Compound	Space group	System	experiment	Functional	Remark	Static dielectric constant ε0
MgSnN2	No. 122	-	-	DFT-PBEsol	doubtful	10
Bi2Te3	No. 167	-	Bi2Te3 (R-3m): static permittivity 290 (single crystal, in the basal plane, 15 K, far-infrared reflectivity)	DFT-PBEsol	doubtful	75
Rb2KIrCl6	No. 87	-	-	DFT-PBEsol	-	7
Ga2S2Te	I41md	-	-	DFT-PBEsol	-	10
BaCu2GeS4	No. 152	at 2 GPa	-	DFT-r2SCAN	-	10
Cd2Sn3O8	No. 12	at 3 GPa	-	DFT-r2SCAN	-	10
chalcopyrite-type CuPN2	-	-3.6% uniaxial strain along [001]	-	DFT-PBEsol	-	11
BaSr3Mg2Sb4	No. 8	-	-	DFT-PBEsol	doubtful	16
Ba4BiSb3O10	No. 1	-	-	DFT-PBEsol	-	28
Cs3RbC4N4	No. 42	-	-	DFT-PBEsol	-	5
CaSc2ZrO6	No. 146	-	-	DFT-PBEsol	-	19
dolomite-type SrMgC2O6	-	-1% biaxial strain in the (0001) plane	-	DFT-PBEsol	-	9
KVOBr3Cl	P1	-	-	DFT-PBEsol	doubtful	9
YHfSbO6	P312	-	-	DFT-PBEsol	-	17
CaSr3S4	No. 123	+1.5% biaxial strain in the (100) plane	-	r²SCAN+D3(BJ)-ATM	-	12
Na2LiNbS4	No. 111	-	-	DFT-PBEsol	-	4
Zn4AsPN6	Cm	-	-	DFT-PBEsol	-	11
NaMgAsO4	No. 82	at 20 GPa	-	DFT-PBEsol	-	6
BaTi2O5	No. 59	-	BaTi2O5 (C2): static permittivity 42 (ceramic, at 10 GHz)	DFT-PBEsol	-	12
B3As2Sb	No. 44	-	-	DFT-r2SCAN	-	10
Sc2S3	No. 148	-	-	DFT-r2SCAN	-	19
AlInN2	No. 115	+3% uniaxial strain along [100]	-	PBEsol+D4	doubtful	11
NaAlTe2	P-3m1	-	-	DFT-PBEsol	doubtful	16
MgIn2SeS3	No. 1	-	-	DFT-r2SCAN	-	8
CaZn3O4	P-4m2	-	-	DFT-PBEsol	doubtful	9
Ba3Sr3AsP2Br3	No. 8	-	-	DFT-r2SCAN	-	12
AcZn2PN4	No. 121	+2.25% biaxial strain in the (100) plane	-	DFT-r2SCAN	-	18
NaLi3HfS4	P-43m	-	-	r²SCAN+D3(BJ)	-	6
Ba2Ga4Se3STe4	No. 6	-	-	DFT-PBEsol	doubtful	12
LiInSSe	I212121	+1.5% uniaxial strain along [100]	-	DFT-r2SCAN	-	8
CsIrTe2	P63/mmc	-	-	DFT-PBEsol	doubtful	15
Sr2MoWO8	No. 82	-	-	DFT-PBEsol	-	10